Calculated properties

Within PBEsol, B$_6$P$_5$N (space group P31m) is found to have a directionally averaged hole effective mass (harmonic mean) of 0.384 m_e, a VRH shear modulus G of 177.1 GPa, an E$_{Hill}$ of 405.5 GPa, a highest Γ-point phonon frequency of the simulation cell of 870.4 cm^-1, an alloy formation enthalpy from the P63mc parent compounds BN and BP of 167.8 meV/atom and a ν$_H$ of 0.145.

Al$_4$GeO$_8$ (space group C2/m) was studied in SevenNet-l3i5 (machine-learned potential), where its volume equals 10.2 Å³/atom.

Within PBEsol, 4H-ZnS is found to have a unit-cell edge length a of 3.787 Å and a cell parameter along the c axis of 12.40 Å. Experiment gives it a = 3.82, c = 12.48 Å (4H).

A sheet of Hf3Se5S was studied in PBEsol, where its ionisation energy equals 5.58 eV.

Within PBE, Cd substituting for Al in Sc2InAl2N5 (space group R-3m) (1 in 8) is found to have a total magnetic moment per cell of 0.997 μ_B and a maximum spin magnetic moment on a single atom of 0.142 μ_B.

A neutral vacancy on the silicon sublattice (next to 4 Si) in SnSi$_7$ (space group P-43m) (32-atom supercell, Si-rich conditions) was studied in PW91 (remark: doubtful: it includes the strain energy of another functional's geometry), where its formation energy equals 2.43 eV.

The (010) surface of thenardite (Na2SO4) (space group Fddd) (9.8 Å film) was studied in PBEsol, where its electron affinity equals 2.11 eV.

Within PBE+D3(BJ), Hf2ZrS4Te2 (space group C2/m) is found to have a crystal density of 6.142 g/cm3, an average distance from each atom to its closest neighbor of 2.608 Å, a unit-cell edge length a of 6.416 Å, a unit cell dimension b of 11.13 Å, a cell parameter along the c axis of 6.322 Å and a conventional-cell β of 95.22 °.

Within HSE06@PBE, the ZnO (10-10) surface (5.6 Å thick layer) is found to have an ionisation energy of 7.34 eV. As measured, the (10-10) surface of ZnO (P63mc) has an ionisation energy of 7.82 eV ((10-10) face).

Within MACE-MPA-0+D3(BJ) (machine-learned potential), Y$_6$TaNbO$_{14}$ (space group C2/m) is found to have a compression modulus of 165 GPa.

A neutral interstitial carbon atom in rhombohedral Sb (32-atom cell, chemical potentials of the pure elements) was studied in PBE, where its formation energy equals 3.51 eV.

The (010) surface of In2Ga3P5 (space group Cm) (6.0 Å film) was studied in HSE06@PBE, where its computed smallest direct gap equals 1.609 eV. In experiments on Ga0.6In0.4P (alloy, F-43m), the band gap is 1.85 eV (approximate; 30-35 nm film made by In ion implantation of GaP(111) and annealing).

Within MACE-MPA-0 (machine-learned potential), the (111) surface of fluorite-type CoSi2 (space group Fm-3m) (15.3 Å film) is found to have a specific surface energy of 1.51 J m-2.

Neutral interstitial oxygen in Bi$_2$SO$_5$ (space group Aem2) (32-atom cell, chemical potentials of the pure elements) was studied in MACE-MPA-0 (machine-learned potential) (remark: doubtful: it includes the strain energy of another functional's geometry), where its formation energy equals 0.51 eV.

Within PBEsol, neutral interstitial selenium in Cu$_2$GaBSe$_4$ (space group I-4) (32-atom cell, chemical potentials of the pure elements) is found to have a formation energy of 2.48 eV.

The (010) surface of W2GeSi3 (space group Amm2) (9.1 Å film) was studied in AM05, where its workfunction equals 4.36 eV.

Cu4In3Sn (space group Pmm2) was studied in PBE, where its heat of formation equals 0.03 eV/atom.

In4AlP4As (space group Cm) was studied in r²SCAN, where its m$_e$* equals 0.09 m_e.

Within AM05, BiRuO$_3$ (space group R3c) (remark: doubtful) is found to have a density of states within about 0.4 eV of the Fermi energy of 0.620 states/eV per atom.

HfZr$_2$Ti$_2$N$_5$ (space group R-3m) was studied in PBEsol, where its unit-cell edge length a equals 3.119 Å and its cell parameter along the c axis equals 38.20 Å.

Within PBE, antiperovskite Ca$_3$NBi (space group Pm-3m) is found to have a volume of 23.8 Å³/atom. As measured, Ca3NBi (Pm-3m) has a volume of 23.36 Å³/atom (diffraction).

A film, in (0001) orientation, of W$_2$Mo$_5$ (≈13-Å-thick layer, film plane {111} in the underlying cubic frame, outermost Mo exchanged for Re) was studied in PBEsol, where its workfunction equals 4.51 eV.

An atomically thin sheet of SiSSe was studied in PBEsol, where its m$_e$* equals 0.24 m_e.

Within HSE06@PBE, Y$_2$O$_3$ (space group R-3c) is found to have a computed band gap of 6.16 eV. In experiments on Y2O3 (Ia-3), the band gap is 5.6 eV (approximate).

Within PBE, the GeSiO$_4$ (100) surface (space group Cmmm) (12.3 Å thick layer) is found to have an ionisation energy of 8.01 eV.

the MnP (001) surface (space group Pnma) (5.8 Å thick layer) was studied in r²SCAN (remark: doubtful: it includes the strain energy of another functional's geometry), where its specific surface energy equals 2.40 J m-2.

An atomically thin sheet of BN (space group P-6m2) (1-layer) was studied in LDA, where its cleavage energy equals 0.16 J m-2.

CoMg3ZnO5 (space group Imm2) was studied in rigid-ion Morse (force field), where its compression modulus equals 171 GPa.

The (110) surface of CoPtPdNi (space group P4mm) (7.5 Å film) was studied in PBEsol, where its average distance from each atom to its closest neighbor equals 2.520 Å, its film thickness (nucleus to nucleus) equals 5.713 Å and its shortest interatomic distance d$_{min}$ equals 2.485 Å.

trigonal BaSi$_2$ (space group P-3m1) was studied in PET-OMat-S (machine-learned potential), where its volume equals 25.7 Å³/atom. When it is measured, the volume is 25.20 Å³/atom (diffraction).

Ag$_{12}$AlSiSb$_2$ (space group Fmm2) was studied in rSCAN, where its density of states within about 0.4 eV of the Fermi energy equals 0.247 states/eV per atom.

Within PBEsol, InAlAs2 (space group R3m) is found to have a computed largest spacing between adjacent energy levels near the Fermi level of 0.423 eV and a computed HOMO-LUMO gap of 0.423 eV.